Computed values

PBE0@PBE predicts that an atomically thin sheet of HfSSe (No. 164) (number of layers: 1) has a VBM depth below vacuum of 6.52 eV.

GGA-PBE gives the $\mathrm{Ba_{Sr}}$ defect in Al$_{4}$Sr (No. 139) (substituted fraction x = 1/5) (remark: doubtful: it includes the strain energy of another functional's geometry) a substitution energy E$_{sub}$ of -0.13 eV.

LDA predicts that Pb substituting for Ga in Ti2GaC MAX phase (P63/mmc) (1 in 8) has a near-Fermi-level density of states (DOS, window half-width ≈ 0.4 eV) of 0.359 states/eV per atom.

r2SCAN+D4 predicts that the $\mathrm{Cl_{Se}}$ defect in beta-InSe (No. 194) (substituted fraction x = 1/16) (remark: doubtful: the moment doesn't fit the electron count, so bands are partly filled on this k-mesh) has a net magnetic moment of the simulation cell (spin only) of 0.556 μB and a maximum local spin moment of 0.056 μB.

MACE-MPA-0 (machine-learned potential) gives AlAsO$_{4}$ (No. 152) a volume of 14.8 Å³ per atom. When AlAsO4 (P3121) is measured, the volume is 13.63 Å³/atom (293 K, diffraction).

GGA-PBEsol predicts that the (001) surface of Ta$_{2}$TiSi$_{6}$ (No. 21) (d$_{slab}$ = 6.6 Å) has a work function Φ of 4.21 eV.

GGA-PBEsol predicts that the (110) surface of B1 PbTe (d$_{slab}$ = 4.6 Å) has a ⟨d$_{NN}$⟩ of 3.006 Å, a slab thickness between the outermost nuclei of 2.382 Å and a shortest interatomic distance of 3.006 Å.

MACE-MPA-0+D3(BJ) (machine-learned potential) predicts that an atomically thin sheet of tetradymite-type Sb$_{2}$SeTe$_{2}$ (No. 166) (number of layers: 1) has an E$_{f}$ of -0.13 eV/atom.

PW91 gives MoW$_{3}$Si$_{8}$ (No. 65) a near-Fermi-level density of states (DOS, window half-width ≈ 0.4 eV) of 0.132 states/eV per atom.

PBE+D3 gives Al$_{2}$Ga$_{2}$In$_{4}$Sb$_{3}$As$_{5}$ (No. 38) (remark: doubtful: it includes the strain energy of another functional's geometry) an E$_{f}$ of -0.23 eV/atom.

optB88-vdW predicts that the (100) surface of InPd$_{2}$Lu$_{2}$ (No. 127) (d$_{slab}$ = 11.4 Å) (remark: doubtful: it includes the strain energy of another functional's geometry) has a surface energy γ of 1.49 J/m2.

LDA gives the (11$\bar{2}$0) surface of wurtzite AlSb (d$_{slab}$ = 13.0 Å) a VBM depth below vacuum of 5.13 eV. In the lab, AlSb (phase not stated) shows an ionisation energy of 5.22 eV (photothreshold).

r²SCAN predicts that hcp Sr has a volume of 57.0 Å³ per atom. When Sr (Fm-3m) is measured, the volume is 56.32 Å³/atom (diffraction).

r²SCAN predicts that the (110) surface of RuNiAl2 (P4/mmm) (10.5 Å film) has a surface energy γ of 2.15 J/m2.

GLLB-SC gives Bi2Te3 (R-3m) an effective mass of electrons of 0.11 m0. When it is measured, the electron mass is 0.58 m_e (tetradymite, density-of-states).

r²SCAN gives the neutral $\mathrm{V_{Si}}$ defect (next to 3 Ge, 5 Mo and 2 Si) in Mo$_{3}$GeSi$_{5}$ (No. 42) (cell size N$_{atoms}$ = 27) an average nearest-neighbor outward relaxation at the defect site of 0.006 Å and a largest host-atom relaxation distance of 0.151 Å.

PET-OMAD-S (machine-learned potential) gives Ti4PdPt3SnSi3 (R3m) an E$_{f}$ of -0.86 eV/atom.

r²SCAN gives Nb$_{2}$TiN$_{3}$ (No. 63) an E$_{f}$ of -1.47 eV/atom.

GGA-PBEsol predicts that the (010) surface of CaF$_{2}$ (No. 62) (d$_{slab}$ = 7.1 Å) has a VBM depth below vacuum of 7.89 eV. In the lab, CaF2 (Fm-3m) shows an ionisation energy of 11.96 eV (printed as work function, Fermi energy plus half the gap).

GGA-PBE predicts that a slab cut parallel to the (110) plane of HgSr (t ≈ 8 Å, outermost Sr atoms replaced with Ba) has a near-Fermi-level density of states (DOS, window half-width ≈ 0.2 eV) of 1.051 states/eV per atom.

LDA+U gives the (010) surface of HfTiO4 (P21/m) (5.5 Å film) (remark: doubtful: it includes the strain energy of another functional's geometry) a surface energy γ of 1.46 J/m2.

GGA-PBEsol gives a slab cut parallel to the (001) plane of ZrSiO$_{4}$ (t ≈ 8 Å, outermost O atoms replaced with Se) a ⟨d$_{NN}$⟩ of 1.874 Å, a separation of the outermost nuclei along the surface normal of 8.752 Å and a distance from a substituent to the closest unsubstituted atom of the slab of 2.261 Å.

GGA-PBE gives Sn$_{5}$Sb (No. 8) a volume of 28.7 Å³ per atom.

GGA-PBEsol predicts that the (010) surface of VTiO$_{4}$ (No. 65) (d$_{slab}$ = 13.0 Å) has a ⟨d$_{NN}$⟩ of 1.865 Å, a slab thickness between the outermost nuclei of 12.33 Å and a shortest interatomic distance of 1.776 Å.